According to DFT (PBEsol), orthorhombic CaGa$_2$Se$_2$Te$_2$ in Cccm (+1.2% biaxial strain parallel to (001)) has a volume of 28.0 Å³/atom.
At the MEAM (force field) level, monoclinic Pt-Cu compound Pt$_5$Cu$_7$ in Cm (-1.5% biaxial strain parallel to (001)) shows a volume of 13.2 Å³/atom.
According to r2SCAN meta-GGA, tetragonal Zr$_2$CoPtCu$_2$Al$_2$ in P$\bar{4}$m2 has a volume of 15.1 Å³/atom.
At the r2SCAN meta-GGA level, monoclinic La$_2$Ni$_4$Sb$_2$CN in C2/m shows a volume of 16.6 Å³/atom.
At the r2SCAN meta-GGA level, tetragonal Ir-Pt-Ni-Al compound IrPtNi$_2$Al$_4$ in I4mm (+3% strain applied along the [110] axis) shows a volume of 13.0 Å³/atom.
At the DFT (PBEsol) level, rhombohedral In$_7$PAs$_6$ in R3m shows a volume of 27.8 Å³/atom.
At the rev-vdW-DF2 level, triclinic Se in P$\bar{1}$ (at 1 GPa) shows a volume of 27.9 Å³/atom. Experimentally, Se (P21/c) at ambient pressure has a volume of 29.81 Å³/atom (299 K, diffraction).
At the HSE06 hybrid DFT level, hexagonal Ta$_2$N in P$\bar{3}$1m (-1.2% strain applied along the [1$\bar{1}$00] axis) shows a volume of 13.1 Å³/atom.
At the PET-MAD-S 1.6 (machine-learned potential) level, MgCdB4 in Pmmm shows a volume of 10.3 Å³/atom.
According to DFT (PBEsol), monoclinic Cd$_4$Cu$_2$S$_5$O in C2/m has a volume of 17.7 Å³/atom.
According to r2SCAN+D4, rhombohedral CS$_{14}$ in R$\bar{3}$m has a volume of 25.9 Å³/atom. In experiments on CS14 (R-3m), the volume is 25.30 Å³/atom (diffraction).
At the DFT (PBEsol) level, rhombohedral Ag$_3$Au$_3$O$_4$ (silver gold oxide) in R$\bar{3}$m (+1.2% strain applied along the [0001] axis) shows a volume of 16.1 Å³/atom.
At the DFT (PBEsol) level, hexagonal Co-Ni compound Co$_3$Ni in P$\bar{6}$m2 (-0.5% biaxial strain parallel to (0001)) shows a volume of 10.4 Å³/atom.
At the DFT (PBEsol) level, tetragonal Ti-Fe-Ni compound Ti$_4$FeNi$_3$ in P4/mmm shows a volume of 12.9 Å³/atom.
According to PET-MAD-S 1.6+D3(BJ) (machine-learned potential), Bi6S2Te7 in C2/m (-4.5% biaxial strain in the (100) plane) has a volume of 33.3 Å³/atom.
According to DFT (PBEsol), ErAlP₂O₈ in I-4m2, no. 119 has a volume of 10.5 Å³/atom.